[linear response in r2SCAN] anti-Th3P4-type Pr4As3: electron-phonon coupling constant = 0.92
[linear response in r2SCAN] hexagonal TiScLi2B6 (space group P-6m2, #187): electron-phonon coupling constant = 0.46
[linear response in r2SCAN] Nb2Ge (space group Cmce): electron-phonon coupling constant = 0.83
[linear response in r2SCAN] cubic NbHf6N8 (space group Fm-3m, #225): electron-phonon coupling constant = 0.98
[linear response in PBEsol] LiAl7 (space group Fm-3m): electron-phonon coupling constant = 0.41
[linear response in r2SCAN] monoclinic Nb6C5N (space group C2/m, #12): electron-phonon coupling constant = 0.98
[linear response in r2SCAN] trigonal Sc6SeS5 (space group P-3m1, #164): electron-phonon coupling constant = 0.62
[linear response in r2SCAN] A7 P: electron-phonon coupling constant = 0.47
[linear response in PBEsol] Li3Pd2CuH9 (space group P-3m1): electron-phonon coupling constant = 0.62
[linear response in r2SCAN] orthorhombic Ti4CN2 (space group Cmmm, #65), spin-orbit: if heavy: electron-phonon coupling constant = 0.26
[linear response in PBEsol] YScZr2N4 (space group R-3m): electron-phonon coupling constant = 0.43
[linear response in r2SCAN] Ti3GeN2 (space group P63/mmc): electron-phonon coupling constant = 0.53
[linear response in r2SCAN] hexagonal BeScSi (space group P6_3/mmc, #194), spin-orbit: if heavy: electron-phonon coupling constant = 0.31
[linear response in r2SCAN] tetragonal Mg2YSi2 (space group P4/mmm, #123), spin-orbit: if heavy: electron-phonon coupling constant = 0.33
[linear response in r2SCAN] CsCl-type InLa, spin-orbit: if heavy: electron-phonon coupling constant = 0.25
[linear response in r2SCAN] monoclinic Zr5HfN6 (space group C2/m, #12): electron-phonon coupling constant = 0.83
[linear response in r2SCAN] Mo3Tc2Si3 (space group Fmmm): electron-phonon coupling constant = 0.84
[linear response in r2SCAN] orthorhombic WV5Si2 (space group Pmn2_1, #31): electron-phonon coupling constant = 1.33
[linear response in r2SCAN] monoclinic Nb4C3O2 (space group Cm, #8): electron-phonon coupling constant = 0.65
[linear response in r2SCAN] trigonal Mg3B4O (space group P3m1, #156): electron-phonon coupling constant = 0.79
[linear response in r2SCAN] La3Al (space group Pm-3m): electron-phonon coupling constant = 2.99; vs measured: electron–phonon coupling constant 0.88 (single crystal, by McMillan's formula, McMillan equation)
[linear response in r2SCAN] orthorhombic RuHoB2 (space group Pnma, #62): electron-phonon coupling constant = 1.18
[linear response in r2SCAN] hexagonal Tc3MoZr2 (space group P6_3/mmc, #194), spin-orbit: if heavy: electron-phonon coupling constant = 1.69
[linear response in PBEsol] Ti3SiC2 MAX phase: electron-phonon coupling constant = 0.29